Calculated properties

According to DFT (PBEsol), the (010) surface of InTe in C2/m (4.5 Å film) has an average nearest-neighbor distance of 2.829 angstrom, a distance between the top and bottom atomic planes of the slab of 3.470 angstrom and a separation of the closest pair of atoms of 2.809 angstrom. At the DFT (PBEsol) level, a neutral As vacancy (site 4 of 6) in GaAl5As6 in Cm (36-atom cell, from the pure elements) (remark: doubtful: it includes the strain energy of another functional's geometry) shows a formation energy of 3.38 eV. According to PBE+D3(BJ), a freestanding sheet of indium monosulfide in P6̄m2 (number of layers: 4) has an average nearest-neighbor distance of 2.529 angstrom, an out-of-plane distance between the outermost atoms of 29.26 angstrom and a mean interlayer spacing ⟨d⟩ of 8.027 angstrom. According to DFT (PBEsol), Ga₂InPAs₂ in I4̄m2 has a lowest zone-center optical phonon frequency (negative if imaginary) of 54.79 cm-1. According to DFT (PBE), the (110) surface plane of SnZrS₄ in Imma (film 5.1 angstroms in thickness) has an E_vac − E_CBM of 4.94 eV. According to DFT (PBE), VW2Si6 in C2/m (remark: doubtful: it includes the strain energy of another functional's geometry) has a ΔEf of -0.37 eV atom⁻¹. At the DFT (PBEsol) level, the point defect Ga_Cd (site 3 of 3) in CuCd₃Th₈ in P422 (1 in every 6 substituted) shows a N(E) within ~0.4 eV of EF of 1.176 states/eV per atom. According to rev-vdW-DF2, Ag substituting for Cu (site 2 of 2) in MgCuO2 in P21/m (1 in 8) (remark: doubtful: it includes the strain energy of another functional's geometry) has a substitution energy of 0.88 eV. At the PBE0@PBE level, the neutral point defect Pb_S (site 1 of 2) in PbBaS₂O₈ in Pmc2₁ (24 atoms per supercell) (remark: doubtful: the cell, or its vacuum, may be too small for this result) shows a calculated largest gap near EF of 3.263 eV and a calculated highest occupied to lowest unoccupied eigenvalue gap of 3.263 eV. At the DFT (PBE) level, the (0001) surface plane of ilmenite-type zinc metastannate in R3̄ (film 14.3 angstroms in thickness) shows an IP of 6.86 eV. At the MACE-MPA-0 (machine-learned potential) level, Sn₃Ge₄Si₂C in Cm shows a ΔEf of 0.26 eV atom⁻¹. At the DFT (r2SCAN) level, Hg₂Pr in P6/mmm (remark: not the ground state) shows a magnetic moment per atom of 0.93 μB/atom. According to DFT (PBEsol), NiSbS in P213 has a N(E) within ~0.4 eV of EF of 0.454 states/eV per atom. According to DFT (PBEsol), a freestanding sheet of vanadium(III) oxychloride has a work function φ of 5.21 eV. At the rSCAN level, the neutral point defect V_Cl (site 1 of 3) in ordered K₀.₂Na₀.₈Cl in C2/m (30 atoms per supercell) shows a total spin magnetic moment of the cell of 1 μB and a highest spin moment of any atom of 0.018 μB. According to BLYP+SOC, the (110) surface plane of body-centered cubic tungsten (film 6.7 angstroms in thickness) has a N(E) within ~0.2 eV of EF of 0.897 states/eV per atom. According to DFT (PBE), the point defect Zr_La in t-lanthanum niobate (1 in every 4 substituted) has a total spin magnetic moment of the cell of 0.944 μB. According to DFT (PBEsol), the (110) surface plane of CuRu₂Ti in P4/mmm (film 6.5 angstroms in thickness) has an average nearest-neighbor distance of 2.523 angstrom, a distance between the top and bottom atomic planes of the slab of 4.511 angstrom and a separation of the closest pair of atoms of 2.468 angstrom. According to DFT (PBEsol), a (110) surface slab of NiMo (thickness ≈ 11 Å, indexed as {100} in the underlying cubic cell, Co substituted for the outermost Ni) has an average nearest-neighbor distance of 2.512 angstrom, an out-of-plane distance between the outermost atoms of 9.146 angstrom and a nearest-neighbor distance between a substituted site and the rest of the film of 2.446 angstrom. Experiment gives Ta2O5 (Pmmm) a volume of 12.73 Å³/atom (diffraction). At the SevenNet-0+D3(BJ) (machine-learned potential) level, Ta2O5 in Cmmm shows a volume of 14.0 Å³/atom. At the rev-vdW-DF2 level, a freestanding sheet of TiHfN₂Cl₂ in Pmm2 (layer number N = 1) (remark: doubtful) shows an IP of 6.17 eV. Experimentally, the (10-10) surface of GaN (P63mc) has an electron affinity of 4.06 eV ((10-10) face, scanning tunnelling spectroscopy in vacuum). According to DFT (PBE), the (101̄0) surface plane of wurtzite gallium nitride in P6₃mc (film 8.4 angstroms in thickness) has an E_vac − E_CBM of 4.16 eV. At the DFT (PBEsol) level, ScV4N5 in P4/mmm shows a N(E) within ~0.4 eV of EF of 0.611 states/eV per atom. According to DFT (PBE), the (010) surface of CrSb2 in Pnnm (10.3 Å film) (remark: not the ground state) has an average nearest-neighbor distance of 2.735 angstrom, a distance between the top and bottom atomic planes of the slab of 9.243 angstrom and a separation of the closest pair of atoms of 2.692 angstrom. According to DFT (PBEsol), the point defect Si_In in CuAu-type Ga₀.₅In₀.₅P (x_Si = 12.5%) has an a-axis length of 3.971 angstrom, a unit cell dimension c of 5.656 angstrom, a mean dopant–neighbour distance over the 4 closest atoms of 2.293 angstrom and a ΔV/V (per-atom volumes) of -1.449 %. According to DFT (PBE), the point defect Na_Rb in body-centered cubic rubidium (1 in every 32 substituted) has an a-axis length of 5.625 angstrom, a mean dopant–neighbour distance over the 8 closest atoms of 4.634 angstrom and a ΔV/V (per-atom volumes) of -2.032 %. At the DFT (r2SCAN) level, the (100) surface plane of NiPdSi₂ in Pmn2₁ (film 6.8 angstroms in thickness) shows a N(E) within ~0.2 eV of EF of 0.413 states/eV per atom. According to DFT (PBE), CdHgBeZnS4 in Cm has a calculated Eg of 0.84 eV. At the PET-OMat-S (machine-learned potential) level, the (010) surface plane of Ga₄InAs₃Sb₂ in Imm2 (film 6.4 angstroms in thickness) shows a surface energy γ of 0.48 J m⁻². In the lab, bulk SiC (3C, F-43m) shows a smallest direct gap of 6.0 eV (298 K). At the DFT (r2SCAN) level, the (10-10) surface of 2H-SiC in P63mc (10.7 Å film, hydrogen-capped) shows a calculated min. direct gap of 3.501 eV. At the DFT (PBEsol) level, the (110) surface of TaNb3 in Fm-3m (6.9 Å film) shows a surface energy γ of 2.40 J m⁻². According to DFT-LDA, H₅P₃O₁₀ in P1̄ (remark: doubtful) has a directionally averaged hole effective mass (harmonic mean) of 6.458 m_e.